With GGA-PBEsol, we obtain for CsMg₂Zn₂As₃ (space group Pmmm) a volume of 24 Å³ per atom.
With HSE, we obtain for Ca₂PtO₄ (space group Cmmm) (6 GPa) (remark: doubtful) a hole mass (harmonic mean over directions) of 1.621 m_e.
With HSE, we obtain for ZrSnPt₂S₈ (space group C2/m) a calculated smallest direct gap of 1.708 eV.
With r²SCAN, we obtain for CrTa4NbC6 (space group P2/m) an energy of formation of -0.6 eV per atom.
Calculations on Ge3S2Te4 (space group P3m1) (on the lattice of Hf3S2Te4) with rev-vdW-DF2 yield a density of states within about 0.2 eV of the Fermi level of 0.750 states/eV per atom.
Calculations on La₄PdO₇ (space group C2/m) with r²SCAN yield a volume of 15 Å³ per atom. In experiments on it, the volume is 15.51 Å³/atom (diffraction).
Calculations on Ba₂PbBr₃I₃ (space group P-6) with HSE yield an energy relative to the P-62m order of -3.864 meV/atom.
With DFT-LDA, we obtain for YCuZnGa₂ (space group I4mm) (remark: doubtful: it includes the strain energy of another functional's geometry) an energy of formation of -0.5 eV per atom.
With PET-OMat-S (machine-learned potential), we obtain for TiWCo₅Pt (space group Pmm2) a volume of 12 Å³ per atom.
Calculations on Cu2CdHfSe4 (space group P1) with r²SCAN yield a hole mass (harmonic mean over directions) of 0.493 m_e and an energy relative to the I-42m order of 71.57 meV/atom.
With r²SCAN, we obtain for AgAl3Bi2Se2 (space group P-4m2) (at 3 GPa) a volume of 27 Å³ per atom.
Calculations on PtNb₂S₆ (space group C2/m) with rev-vdW-DF2 yield a volume of 19 Å³ per atom.
Calculations on GaAlBP₃ (space group Imm2) with MACE-MPA-0 (machine-learned potential) yield a lowest optical phonon at the zone centre (negative if imaginary) of 100.7 cm⁻¹.
Calculations on Ta₃Cu (space group Cmmm) (8 GPa) with MACE-MPA-0 (machine-learned potential) yield a volume of 16 Å³ per atom.
Calculations on ZrRuMnAl (space group F-43m) (-0.8% uniaxial strain parallel to [001]) with DFT-LDA yield a net moment of 0.5 μB per atom.
Calculations on CaSnO₂ (space group Pmmn) with rev-vdW-DF2 yield an energy of formation of -2.2 eV per atom.